With GAM, we obtain for monoclinic Mg4Ag5AuInHg in P2/m, No. 10 a formation energy of -0.08 eV per atom.
With PBEsol, we obtain for cubic MgBe3Po4 in P-43m, No. 215 a formation energy of -0.09 eV per atom.
As measured, Ni2In3 (P-3m1) has a formation enthalpy of -103.6 kJ/mol (298.15 K, experimental value quoted from Schmid). Calculations on Ni2In3 in P-3m1 with HSE06 (remark: doubtful: it includes the strain energy of another functional's geometry) yield a formation energy of -0.26 eV per atom.
Calculations on tetragonal HfZrNb2Sn2 in I4mm, No. 107 with r2SCAN+SOC (remark: doubtful: it includes the strain energy of another functional's geometry) yield a formation energy of -0.41 eV per atom.
With SCAN, we obtain for GaSi2GeC3N in Pm (remark: doubtful: it includes the strain energy of another functional's geometry) a formation energy of -0.21 eV per atom.
Calculations on Ge9C in R3m with HSE06 (remark: doubtful: it includes the strain energy of another functional's geometry) yield a formation energy of 0.30 eV per atom.
Calculations on FePt4 in I4/m with r2SCAN-L (remark: doubtful: it includes the strain energy of another functional's geometry) yield a formation energy of -0.12 eV per atom.
With AM05, we obtain for orthorhombic GeSiO4 in Pmmm, No. 47 (remark: doubtful: it includes the strain energy of another functional's geometry) a formation energy of -2.12 eV per atom.
Calculations on tetragonal K2InGaTe4 in I-4, No. 82 with r²SCAN yield a formation energy of -0.82 eV per atom.
With PBEsol, we obtain for BaCaZn2Sn2 in Imm2 a formation energy of -0.50 eV per atom.
Calculations on TaVCdBr6 in Cm with rev-vdW-DF2 yield a formation energy of -0.92 eV per atom.
Calculations on Nb5MoPt2 in P-4m2 with SevenNet-0 (machine-learned potential) yield a formation energy of -0.40 eV per atom.